Calculated properties

compound & space group & system & measured & method & remark & result \\
\hline
Mn2AsCl & P4mm & +3% shear strain between [110] and [001] & - & rev-vdW-DF2 & - & average nearest-neighbour interatomic distance 2.422 Å; minimum first-shell coordination distance d$_{min}$ of As 2.451 Å; d$_{max}$ from As to its first coordination shell 2.455 Å \\
NbAlCr$_{2}$S$_{6}$ & R3 & - & - & PET-OMat-S (machine-learned potential) & - & incompressibility 73 GPa \\
Co5Ag6Cu & P3m1 & -1.2% biaxial strain in the (10-10) plane & - & GGA-PBE & - & magnetization M 0.73 μB per atom \\
HfZn$_{2}$SiO$_{6}$ & P2$_{1}$/c & - & - & SevenNet-0 (machine-learned potential) & - & Voigt–Reuss–Hill shear modulus 95.97 GPa; Young's modulus (Voigt–Reuss–Hill average) 251.4 GPa; Poisson's ratio ν$_{H}$ in the Hill approximation 0.310; polycrystalline longitudinal sound velocity 6.955 km/s; isotropic aggregate V$_{S}$ 3.652 km/s; Debye temperature from elastic constants 564.4 K \\
MnFeSb & P4/nmm & - & - & r²SCAN & doubtful: it includes the strain energy of another functional's geometry & formation energy from the elements 0.07 eV per atom \\
BaSrMn2O6 & P63/mmc & +1% biaxial strain in the (0001) plane & - & GGA-PBEsol & not the ground state & magnetization M 0.60 μB per atom \\
RuFeTe2Se2 & P2/m & +1% biaxial strain in the (100) plane & - & GGA-PBE & doubtful & d$_{max}$ from Fe to its first coordination shell 2.538 Å; ε$_{⊥}$ (normal to the (100) plane) -0.719 % \\
Ba2LaAl3O9 & P-3m1 & - & - & DFT-LDA & doubtful & density of states within about 0.4 eV of the Fermi energy 0.543 states/eV per atom \\
B$_{2}$NP & P3m1 & - & - & PBEsol0 & - & calculated E$_{g}$ 1.68 eV \\
Ni (nickel) & Im$\bar{3}$m & - & Ni (Fm-3m): volume = 10.94 Å³/atom (293 K, diffraction) & EAM (force field) & - & mean atomic volume 11.1 Å3/atom \\
Ti2Pt2AlP & R3m & - & - & r²SCAN & - & formation energy from the elements -1.01 eV per atom \\
CaCd2P2 & P-3m1 & +1.6% uniaxial strain along [11-20] & - & GGA-PBEsol & - & lowest ω$_{opt}$(Γ) (< 0 if imaginary) 74.80 cm^-1 \\